Calculated properties

r²SCAN gives a neutral Se vacancy (site 1 of 2) in La5PSe4 [I4/mmm] (30-atom cell) a density of states within about 0.4 eV of the Fermi level of 0.570 states/eV per atom.

HSE03 gives the (100) surface of B4HfTi [I-4m2] (4.8-Å-thick slab) a work function of 4.84 eV.

vdW-DF2 gives the (110) surface of CoHfInTi [P4mm] (8.4-Å-thick slab) (remark: doubtful: it includes the strain energy of another functional's geometry) a surface energy of 0.85 J/m².

vdW-DF-cx predicts that the (010) surface of FeCo6Ga3 [P21/m] (6.0 Å film) has a net magnetic moment of 0.99 μB per atom.

HISS gives the (010) surface of BrCl4Na5 [C2/m] (4.0-Å-thick slab) a calculated smallest direct gap of 6.037 eV.

GGA-PBEsol predicts that Al8N4AsP3 [Cm] has an energy of mixing from Al2NP and Al2NAs in the Pmn21 structure of 3.176 meV/atom.

MS1 predicts that TiMnO4 [Cccm] has a largest spin moment on one atom of 2.696 μB.

r²SCAN predicts that ClNa (remark: doubtful: the differences between the cells may be largely numerical noise or rounding) has a volume of 22.1 Å³ per atom. When it is measured, the volume is 22.19 Å³/atom (diffraction).

HSE gives a neutral H interstitial in C2V3 [R-3c] (vanadium-rich, 40 atoms/cell) (remark: doubtful: it includes the strain energy of another functional's geometry) a formation energy of -0.05 eV.

MACE-MPA-0 (machine-learned potential) gives CoCuS2Y4 [Pm] a volume of 21.3 Å³ per atom.

r²SCAN predicts that the (010) surface of Ti2VSi3 [Amm2] (7.5 Å film) has a density of states within about 0.2 eV of the Fermi level of 0.604 states/eV per atom.

HSE06+D3 gives a sheet of FI2KSn [P21/m] (2-layer) an electron affinity of 2.63 eV.

r²SCAN gives AgCaCuY [F-43m] a lattice constant a of 7.125 Å.

HSE predicts that a neutral O interstitial in CrMg6S8 [Fm-3m] (30-atom simulation cell, with respect to the elemental phases) (remark: doubtful: it includes the strain energy of another functional's geometry) has a formation energy of -0.94 eV.

GGA-PBEsol gives a neutral Ge-site vacancy in Ge3Lu5O [P63/mcm] (36-atom simulation cell, with respect to the elemental phases) a formation energy of 3.64 eV.

r²SCAN predicts that Sc5SeS5 [C2/m] has a lattice constant a of 11.68 Å, a lattice constant b of 5.249 Å, a lattice constant c of 7.417 Å, a density of 3.568 g/cm³, a mean distance to the nearest neighbour of 2.574 Å and a β of the conventional cell of 108.2 °.

HSE gives the (100) surface of α-TeO2 [P41212] (7.3 Å film) an ionization potential of 6.52 eV.

optB88-vdW gives Cd substituting for Zn in SrCaZnPAs [Cmc21] (1 in 6) a calculated widest gap near the Fermi level of 0.905 eV and a calculated gap between filled and empty levels of 0.905 eV.

optB88-vdW predicts that the (11-20) surface of BiLa2Te [R-3m] (6.9-Å-thick slab) has a work function of 3.40 eV.

GGA-PBEsol gives Fe substituting for Cu (5-fold site) in alpha-Cu3V2O8 [P-1] (1 in 6) (remark: doubtful: the moment doesn't fit the electron count, so bands are partly filled on this k-mesh) a density of states within about 0.4 eV of the Fermi level of 0.322 states/eV per atom, a spin polarisation near the Fermi level of -31.35 %, a net spin moment of the cell of 5.313 μB and a largest spin moment on one atom of 3.587 μB.

GGA-PBEsol predicts that a neutral N antisite on the Ga site in CuGaNSr [P4/nmm] (32-site supercell) has a density of states within about 0.4 eV of the Fermi level of 0.311 states/eV per atom.

r²SCAN gives AlGaNiRu [Pmmm] a density of states within about 0.4 eV of the Fermi level of 0.301 states/eV per atom.

GGA-PBEsol gives CdSe8W2Zn [P2] a reflectance at 589 nm of 50.53 %, a refractive index at 589 nm of 2.469, an extinction coefficient at 589 nm of 2.816, a refractive index at 193 nm of 1.913 and an extinction coefficient at 193 nm of 1.866.

r²SCAN gives the (001) surface of Ti2Nb [I4/mmm] (4.4 Å film) a mean distance to the nearest neighbour of 2.791 Å, a distance between the film's outermost nuclei of 2.786 Å and a shortest distance between two atoms of 2.786 Å.

SOGGA gives CuNiTiW [P4mm] (remark: doubtful: it includes the strain energy of another functional's geometry) a formation energy of 0.01 eV per atom.

GGA-PBEsol gives a (11-20) film of Hf2N3Y (ca. 10 Å thick, in the ordered crystal's own setting, outermost Y sites occupied by Sc) a work function of 2.99 eV.

GGA-PBEsol gives Cr substituting for Pt in A15 V3Pt [Pm-3n] (1 in 8) a density of states within about 0.4 eV of the Fermi level of 1.086 states/eV per atom.

GGA-PBEsol predicts that the (010) surface of Al2CuPtRu2 [Cmmm] (12.6-Å-thick slab) has a work function of 4.96 eV.

GGA-PBEsol predicts that Nb substituting for Zr in Zr2N2Te [P-3m1] (1 in 12) has a density of states within about 0.4 eV of the Fermi level of 0.167 states/eV per atom.

N12 gives the (001) surface of Al3Ca2Ir2 [C2/m] (12.8-Å-thick slab) (remark: doubtful) a density of states within about 0.2 eV of the Fermi level of 0.474 states/eV per atom.

GGA-PBEsol gives GaGe4Pd3Sr2 [C222] a lattice constant a of 6.070 Å, a lattice constant b of 6.083 Å and a lattice constant c of 10.56 Å.

HSE predicts that a neutral Rh-site vacancy (site 2 of 2) in Al4Rh3Ru [Pmmm] (32-site supercell) has a density of states within about 0.4 eV of the Fermi level of 0.146 states/eV per atom.